Computed values

[r2SCAN meta-GGA] rock-salt NaBr (Fm-3m): length of lattice vector a = 5.953 Å; vs experiment: a = 5.94 Å (NaCl structure, x-ray diffraction)
[PBE0] Cr2SiO4 (#70): length of lattice vector a = 5.666 Å, unit cell dimension b = 9.862 Å, unit-cell edge length c = 11.149 Å; vs experiment: a = 5.7, b = 9.585, c = 11.165 Å (diffraction, on the paper's own axes)
[SCAN] Mn5Si3-type Zr5Si3 (P63/mcm): length of lattice vector a = 7.995 Å, unit-cell edge length c = 5.567 Å; vs experiment: a = 7.89, c = 5.55 Å
[revPBE] alpha-CsCl: length of lattice vector a = 4.346 Å; vs experiment: a = 4.123 Å
[revPBE+D3] alpha-BeO: length of lattice vector a = 2.685 Å, unit-cell edge length c = 4.361 Å; vs experiment: a = 2.7, c = 4.39 Å (hexagonal)
[optB86b-vdW] PdH (#225): length of lattice vector a = 4.105 Å; vs experiment: a = 4.085 Å (diffraction)
[rVV10] orthorhombic perovskite NbAgO3 (#57): length of lattice vector a = 5.627 Å, unit cell dimension b = 5.699 Å, unit-cell edge length c = 15.761 Å; vs experiment: a = 5.547, b = 5.604, c = 15.642 Å (polycrystal, 295 K, on the paper's own axes)
[r²SCAN+D4] HgGdCsSe3 (#63): length of lattice vector a = 4.287 Å, unit cell dimension b = 15.961 Å, unit-cell edge length c = 11.135 Å; vs experiment: a = 4.238, b = 15.73, c = 11.011 Å (153 K, diffraction, on the paper's own axes)
[OFR2] Tl6SI4 (#128): length of lattice vector a = 9.110 Å, unit-cell edge length c = 9.612 Å; vs experiment: a = 9.176, c = 9.588 Å (293 K, diffraction)
[vdW-DF3-opt2] K2AgVS4 (Fddd): length of lattice vector a = 5.745 Å, unit cell dimension b = 12.746 Å, unit-cell edge length c = 21.871 Å; vs experiment: a = 5.807, b = 12.939, c = 22.296 Å (diffraction, on the paper's own axes)
[HSE06 hybrid DFT] HfRh (Pm-3m): length of lattice vector a = 3.244 Å; vs experiment: a = 3.227 Å (CsCl type, X-ray diffraction)
[MS2] HgSO4 (#31): length of lattice vector a = 6.607 Å, unit cell dimension b = 4.808 Å, unit-cell edge length c = 4.867 Å; vs experiment: a = 6.572, b = 4.778, c = 4.812 Å (diffraction, on the paper's own axes)